Formula	Space group	Case	observed	Theory	Remark	Result
TaNbAsP	Imm2	(010) surface, 5.1 Å film	-	r²SCAN	-	E_vac − EF 4.54 eV
stannous sulfide (SnS)	Pnma	(0 1 0) face, slab thickness = 6.0 Å	SnS (Pnma): electron affinity 3.65 eV (single crystal, 300 K, XPS and IPES)	MS2	-	electron affinity χ 4.29 eV
EuCd₂As₂ (0001)	P-3m1	slab thickness = 21.3 Å	-	PBEsol	-	total magnetic moment per atom 1.40 μ_B/atom
W₃MoSTe₇	Pm	two-dimensional (2D) nanosheet, 2 ML	-	PBE+rVV10L	doubtful	E_vac − EF 4.43 eV
B4 magnesium selenide	-	-	-	PBEsol	-	low-frequency dielectric constant 7.3
TiSn₃S₈	R-3m	neutral Sn vacancy, 24-atom host supercell, chemical potentials taken from the elemental phases	-	LDA	doubtful: it includes the strain energy of another functional's geometry	formation enthalpy 1.92 eV
TiNbMn4	P63mc	-	-	LDA	-	E_f -0.27 eV per atom
4H-SnS2	P63mc	sheet, 4 layers	SnS2 (P-3m1): electron affinity 4.16 eV (single crystal, 300 K, slight surface contamination, possible band bending, XPS and IPES)	TPSS	-	electron affinity χ 5.32 eV
SnSi₇ (0 1 0)	Cmm2	H-terminated 9.5 Å slab	-	PBEsol	-	ionisation energy 4.43 eV
VW₂NbS₈	Pmm2	substitutional Cl impurity at the S site (site 3 of 4), site fraction 1/16	-	vdW-DF	doubtful: it includes the strain energy of another functional's geometry	ΔE_sub 1.08 eV
β-tritin tetranitride (0001)	P6₃/m	slab thickness = 6.9 Å	-	LDA	doubtful: it includes the strain energy of another functional's geometry	surface energy γ 1.46 J/m^2
Bi₂Te₂Se	R3m	two-dimensional (2D) nanosheet, 2 ML	-	PBE+D3(BJ)	doubtful	electron affinity χ 4.23 eV
wurtzite GaP	P63mc	(11-20) surface, 5.8 Å film	GaP (F-43m): surface energy 1.5 J/m² (single crystal, (110) face, indentation bend fracture)	PBEsol+D3(BJ)	-	surface energy γ 1.10 J/m^2
MgZnO2	R3m	(11-20) surface, 8.0 Å film	-	r²SCAN	doubtful: it includes the strain energy of another functional's geometry	surface energy γ 1.39 J/m^2
α-trisilicon tetranitride	P31c	neutral interstitial N, 28-atom host supercell	-	r²SCAN	-	total spin moment per cell 1 μ_B; maximum spin magnetic moment on a single atom 0.281 μ_B
orthorhombic tungsten(IV) telluride	-	two-dimensional (2D) nanosheet, 2 ML	WTe2 (Pmn21): work function 4.9 eV ((001) face, laser ARPES)	r2SCAN+rVV10	-	E_vac − EF 4.67 eV
PtCuAl₄	R-3m	-	-	PET-MAD-S 1.6 (machine-learned potential)	without LO-TO splitting	highest optical phonon frequency at Γ 287 cm⁻¹
In₂NP (1 0 0)	Pmn2₁	slab thickness = 7.6 Å	-	PBEsol	-	electron affinity χ 4.43 eV
Cd₃S₂Se	P3m1	neutral S-on-Se antisite defect, 24-atom host supercell	-	HSE06@PBE	-	theoretical maximum gap around the Fermi energy 1.556 eV; theoretical energy separation between the highest filled and lowest empty states 1.556 eV
HfZr2N3	I4/mmm	-	-	PET-MAD-S 1.6 (machine-learned potential)	-	G_VRH 134.3 GPa; VRH-averaged elastic modulus E 333.0 GPa; elastic stiffness coefficient c11 382.5 GPa; elastic stiffness coefficient c12 183.6 GPa; elastic stiffness coefficient c13 78.89 GPa; elastic stiffness coefficient c33 473.2 GPa
Ag₂CuSn (1 0 0)	P2₁/m	slab thickness = 4.9 Å	-	r2SCAN+SOC	doubtful	electronic density of states near the Fermi level (within about 0.2 eV) 0.347 states/eV per atom
vacancy-ordered double perovskite rubidium hexachlorostannate(IV)	-	-	volume 28.94 Å³/atom (diffraction)	SevenNet-l3i5 (machine-learned potential)	-	mean atomic volume 31.5 Å^3/atom
β-indium(II) selenide	-	two-dimensional (2D) nanosheet, 2 ML	-	PET-OMat-S+D3(BJ) (machine-learned potential)	without LO-TO splitting	highest optical phonon frequency at Γ 221 cm⁻¹
TiSi₂C₃	P6₃mc	substitutional N impurity at the C site (next to 4 Si), 16.7% N doping	-	rSCAN	doubtful	total spin moment per cell 0.235 μ_B; maximum spin magnetic moment on a single atom 0.217 μ_B